{"compound": "LiNbO3-type ZnTiO3", "space_group": "R3c, #161", "system": "biaxial ε∥ = -1.5%, (0001) plane", "method": "rigid-ion Morse (force field)", "atomic volume [Å3/atom]": 10}
{"compound": "HfZr2B6", "space_group": "P6/mmm", "method": "OFR2", "atomic volume [Å3/atom]": 10}
{"compound": "monoclinic Sn3S2Se4", "space_group": "Cm, #8", "system": "+1.5% biaxial (001) strain at constant perpendicular cell length", "method": "PBEsol+D3(BJ)", "calculated minimum direct band gap [eV]": 0.758}
{"compound": "In3Se2", "space_group": "C2/m", "method": "DFT-r2SCAN", "atomic volume [Å3/atom]": 27}
{"compound": "monoclinic RbNa2SbSeS3", "space_group": "Cm, #8", "system": "lattice fixed to that of CsNa2SbSeS3", "method": "evGW@r2SCAN", "calculated minimum direct band gap [eV]": 4.862}
{"compound": "rhombohedral Sc2In2AlN5", "space_group": "R-3m, #166", "system": "pressurized to 3 GPa", "method": "DFT-PBEsol", "remark": "without LO-TO splitting", "highest Γ-point phonon frequency [1/cm]": 671}
{"compound": "RbBeAs", "space_group": "P-6m2", "method": "PET-OMAD-S (machine-learned potential)", "lowest zone-centre optic mode frequency (negative when imaginary) [1/cm]": 89.79, "average lattice thermal conductivity at room temperature [W/(m·K)]": 7.521, "in-plane (⊥ c) lattice thermal conductivity at room temperature [W/(m·K)]": 10.15, "κph ∥ c at room temperature [W/(m·K)]": 2.268, "direction-averaged lattice contribution to the thermal conductivity at room temperature with every element isotopically pure [W/(m·K)]": 7.541}
{"compound": "rhombohedral HfSe2", "space_group": "R-3m, #166", "system": "pressurized to 2 GPa", "experimental value": "HfSe2 (P-3m1) at ambient pressure: band gap 1.1 eV", "method": "sX-LDA", "calculated energy gap [eV]": 0.4}
{"compound": "orthorhombic LaRh2Pt3", "space_group": "Cmmm, #65", "method": "DFT (LDA)", "atomic volume [Å3/atom]": 17}
{"compound": "rhombohedral WAu5", "space_group": "R32, #155", "method": "DFT-PBEsol", "lowest zone-centre optic mode frequency (negative when imaginary) [1/cm]": 40.17, "phonon resistivity ρph perpendicular to c at room temperature [μΩ·cm]": 106.1, "phonon resistivity ρph parallel to c at room temperature [μΩ·cm]": 54.58, "electron-phonon coupling constant λ": 0.551, "mean free path le of conduction electrons at room temperature [nm]": 2.558}
{"compound": "orthorhombic SrMgSe4", "space_group": "I222, #23", "method": "r2SCAN+D3(BJ)-ATM", "calculated energy gap [eV]": 1.4}
{"compound": "In4Co4BiSb3", "space_group": "P-43m", "method": "revTPSS", "remark": "doubtful: it includes the strain energy of another functional's geometry", "formation energy [eV per atom]": 0.0}
{"compound": "hexagonal CdTe", "system": "+1% strain applied along the [0001] axis", "experimental value": "CdTe (P63mc): band gap 1.47 eV (film, UV-Vis absorption)", "method": "DFT-PBEsol", "calculated energy gap [eV]": 0.6}
{"compound": "tetragonal Cd3SeTe2", "space_group": "I-4m2, #119", "method": "r2SCAN+D3(BJ)-ATM", "atomic volume [Å3/atom]": 33}
{"compound": "tetragonal Ti4WIn3", "space_group": "P4/mmm, #123", "method": "PET-OMat-S (machine-learned potential)", "remark": "without LO-TO splitting", "highest Γ-point phonon frequency [1/cm]": 291}
{"compound": "rhombohedral Sc2In2S", "space_group": "R-3m, #166", "method": "HISS", "atomic volume [Å3/atom]": 22}
{"compound": "RbTlCuAuI4", "space_group": "C2", "system": "-0.5% uniaxial strain along [100]", "method": "PET-OMat-S (machine-learned potential)", "atomic volume [Å3/atom]": 43}
{"compound": "orthorhombic AgSn2Te3", "space_group": "Immm, #71", "system": "+1% strain applied along the [010] axis", "method": "PET-MAD-S 1.6 (machine-learned potential)", "energy relative to the unstrained structure [meV atom⁻¹]": 0.758, "axial stress under uniaxial loading (tensile positive) [GPa]": 0.770}
{"compound": "trigonal HfSnSe2Te2", "space_group": "P-3m1, #164", "method": "r2SCAN+rVV10", "lowest zone-centre optic mode frequency (negative when imaginary) [1/cm]": 15.97}
{"compound": "Bi2ScAlO6", "space_group": "R-3", "method": "optB86b-vdW", "remark": "doubtful: it includes the strain energy of another functional's geometry", "formation energy [eV per atom]": -2.5}
{"compound": "MgIr3", "space_group": "Imm2", "system": "-1.5% biaxial strain in the (001) plane", "method": "MS-B86bl", "atomic volume [Å3/atom]": 14}
{"compound": "tetragonal AlBAs2", "space_group": "P-4m2, #115", "system": "+1.6% strain applied along the [001] axis", "method": "DFT-r2SCAN", "atomic volume [Å3/atom]": 18}
{"compound": "trigonal Ti2Zr3WC3", "space_group": "P3m1, #156", "system": "lattice fixed to that of Ti2Ta3WC3", "method": "HSE12s+SOC", "average DOS within approximately ±0.2 eV of the Fermi level [states/eV per atom]": 0.526}
{"compound": "monoclinic NiPtTe10", "space_group": "C2/m, #12", "method": "DFT-HSE06", "calculated energy gap [eV]": 0.0}
{"compound": "monoclinic CoIrSb2Te2", "space_group": "P21, #4", "method": "DFT-PBEsol", "remark": "doubtful", "hole effective mass (harmonic mean over directions) [m0]": 0.273}
{"compound": "ReB2", "space_group": "R-3m", "method": "LDA+SOC", "average DOS within approximately ±0.2 eV of the Fermi level [states/eV per atom]": 0.289}
{"compound": "cubic RbLi2Bi", "space_group": "Fm-3m, #225", "method": "TASK", "hole effective mass (harmonic mean over directions) [m0]": 0.279}
{"compound": "Ca2Ga3Zn", "space_group": "Cm", "method": "DFT-r2SCAN", "⟨d⟩ from the Zn site to its 10 NNs [Å]": 2.972}
{"compound": "NbPt2Se4Te2", "space_group": "C2/m", "method": "rVV10", "⟨d⟩ from the Nb site to its 6 NNs [Å]": 2.704}
{"compound": "monoclinic Cu2HgGeSSe3", "space_group": "Cm, #8", "system": "pressurized to 2 GPa", "method": "DFT-PBEsol", "remark": "without LO-TO splitting", "highest Γ-point phonon frequency [1/cm]": 347}
{"compound": "tetragonal BaMnGe", "space_group": "P4/nmm, #129", "system": "-3% biaxial (100) strain at constant perpendicular cell length", "experimental value": "unstrained BaMnGe (P4/nmm): ordered moment 3.7 μB (powder, for Mn, neutron diffraction)", "method": "r2SCAN+rVV10", "average DOS within approximately ±0.2 eV of the Fermi level [states/eV per atom]": 0.587, "spin polarization near EF [%]": -5.43, "largest local spin magnetic moment μ_spin [μB]": 4.062, "energy relative to the unstrained structure [meV atom⁻¹]": 10.10, "mean in-plane stress σ∥ (positive = tensile) [GPa]": -1.818}
{"compound": "rhombohedral CaNbO3", "space_group": "R3c, #161", "method": "DFT-HSE06", "calculated energy gap [eV]": 0.0}